First-principles data

* Ni2SiO4 (space group Fd-3m), -0.8% biaxial strain in the (110) plane: r2SCAN+rVV10 highest spin moment of any atom 1.680 μ_B, strain energy E_s 1.471 meV/atom, ⟨σ_∥⟩ (tension positive) -3.215 GPa [lab value: unstrained Ni2SiO4 (Pnma): ordered moment = 2.03 μB (for Ni, 2 K, neutron powder diffraction)]
* rhombohedral Fe₂LaLuO₆ (space group R32): HSE12s highest spin moment of any atom 4.284 μ_B